Au$_{4}$S$_{3}$ (space group I4$_{1}$/amd) by DFT (r2SCAN) -> formation energy -0.03 eV per atom
TiNiAgAl (space group F$\bar{4}$3m) by r2SCAN-L -> atomic volume 14.5 A^3/atom
InB6N4As3 (space group Imm2), -0.8% biaxial strain in the (010) plane by DFT (PBEsol) -> theoretical band gap E$_{g}$ 0.00 eV
Y$_{2}$ZrO$_{3}$ (space group P$\bar{3}$m1) by hybrid DFT (HSE06) (remark: doubtful: it includes the strain energy of another functional's geometry) -> formation energy -2.70 eV per atom
TaMoCN (space group P3m1), ordered P3m1 structure with 19% unlike-atom pairs by vdW-DF2 -> density of states N(E) averaged over approximately E$_{F}$ ± 0.4 eV 0.428 states/eV per atom
Rb$_{2}$PdH$_{6}$ (space group Fm$\bar{3}$m), +1% (001) biaxial strain, out-of-plane dimension fixed by DFT (PBEsol) (remark: doubtful) -> direction-averaged hole mass m$_{h}$ (harmonic mean) 2.235 m0
Sr$_{3}$GeO$_{5}$ (space group P$\bar{4}$3m) by hybrid DFT (HSE06) -> cell length a 5.309 Å, calculated density 4.611 g/cm^3, avg. NN distance r$_{NN}$ 2.112 Å
Ba$_{5}$Hf$_{4}$Se$_{13}$ (space group I4/mmm), fixed Ba$_{5}$Hf$_{4}$S$_{13}$ cell by DFT (r2SCAN) -> avg. NN distance r$_{NN}$ 2.682 Å, average first-shell bond length around the Se site 2.514 Å
MgAg2MnO4 (space group P2/m), -2.25% biaxial strain in the (001) plane by hybrid DFT (HSE06) -> cell length a 5.106 Å, unit-cell parameter b 2.902 Å, lattice constant c 6.430 Å, calculated density 6.521 g/cm^3, avg. NN distance r$_{NN}$ 1.954 Å, shortest bond length from Ag to its first coordination sphere 2.075 Å
TiFe$_{4}$In (space group F$\bar{4}$3m) by OFR2 (remark: doubtful) -> magnetic moment per atom 1.05 Bohr magnetons per atom
PdAgCu$_{3}$ (space group C2/c) by r2SCAN+rVV10 -> atomic volume 13.1 A^3/atom
Cs$_{2}$PbCl$_{4}$ (space group C2/m) by DFT (PBEsol) -> direction-averaged hole mass m$_{h}$ (harmonic mean) 1.992 m0, G$_{Hill}$ 8.83 GPa, E$_{VRH}$ 22.67 GPa, polycrystalline Poisson's ratio ν (Hill average) 0.283, speed of sound (longitudinal, polycrystalline) 2.609 km s⁻¹
BiInCl$_{6}$ (space group R$\bar{3}$) by PET-OMat-S+D3(BJ) (machine-learned potential) (remark: without LO-TO splitting) -> ω$_{max}$(Γ) 291 cm⁻¹
Sr$_{2}$Au$_{3}$Ag$_{4}$ (space group Fmmm) by DFT (r2SCAN) -> atomic volume 21.7 A^3/atom
Cs₅CoSeO₂ (space group P4/mmm) by LDA+U -> theoretical band gap E$_{g}$ 0.97 eV
HgMg$_{4}$SSe$_{4}$ (space group R3m) by DFT (r2SCAN) -> electron effective mass m* 0.18 m0
ZrVNi$_{2}$Si$_{4}$ (space group P4mm) by DFT (PBEsol) -> magnetic moment per atom 0.04 Bohr magnetons per atom
Ba$_{2}$Cu$_{4}$Sn$_{3}$Bi (space group P$\bar{4}$m2) by PET-OMat-S (machine-learned potential) -> atomic volume 24.6 A^3/atom
Sr$_{2}$FeMoSe$_{6}$ (space group Fm$\bar{3}$m) by DFT-LDA -> density of states N(E) averaged over approximately E$_{F}$ ± 0.2 eV 0.942 states/eV per atom, degree of spin polarisation around E$_{F}$ -1.14 %, maximum local spin moment 2.634 μB
Cs$_{3}$NaTe$_{4}$ (space group Immm) by DFT (r2SCAN) -> direction-averaged hole mass m$_{h}$ (harmonic mean) 1.033 m0
Pb5SSe4 (space group I4/m) by PET-OMat-S (machine-learned potential) -> min. optical phonon freq. at Γ (imag. as negative) -34.26 cm⁻¹
C$_{10}$H$_{6}$O$_{6}$ (space group C2/c), under 1.5 GPa pressure by r2SCAN+D3(BJ) (remark: doubtful) -> direction-averaged hole mass m$_{h}$ (harmonic mean) 2.320 m0
Ti$_{4}$Nb$_{4}$Mo$_{4}$CoCu$_{3}$ (space group P$\bar{4}$3m) by HISS -> magnetic moment per atom 0.13 Bohr magnetons per atom
Ge$_{2}$Ga$_{2}$S$_{5}$ (space group P$\bar{3}$m1), biaxial ε$_{∥}$ = -1.2%, (0001) plane by DFT-LDA -> atomic volume 18.0 A^3/atom
YbMn$_{2}$Ge$_{2}$ (space group I4/mmm) by DFT (r2SCAN) (remark: not the ground state) -> atomic volume 18.7 A^3/atom [experimental value: volume 17.89 Å³/atom (diffraction)]
selenium dioxide (SeO$_{2}$) (space group Pmc2$_{1}$), biaxial ε$_{∥}$ = -2%, (010) plane by HSE06+D3 (remark: doubtful: two programs disagree under rev-vdW-DF2) -> lattice constant c 7.647 Å
Cd3N2 (space group C2/m), on the lattice of Ca3N2 by DFT (PBEsol) -> density of states N(E) averaged over approximately E$_{F}$ ± 0.4 eV 0.201 states/eV per atom
LuAlTa$_{2}$N$_{4}$O$_{2}$ (space group Fmm2) by r2SCAN+rVV10 (remark: doubtful: it includes the strain energy of another functional's geometry) -> formation energy -1.70 eV per atom
PbZn$_{3}$S$_{2}$Se$_{2}$ (space group Cmm2) by DFT (r2SCAN) -> direction-averaged hole mass m$_{h}$ (harmonic mean) 0.767 m0
CdHg$_{4}$Se$_{5}$ (space group I$\bar{4}$) by N12 -> atomic volume 29.4 A^3/atom
SbB3N2P2 (space group P3m1) by DFT (PBEsol) -> formation energy -0.12 eV per atom
Zn$_{6}$SnSSe$_{6}$ (space group R3m) by HISS -> atomic volume 26.9 A^3/atom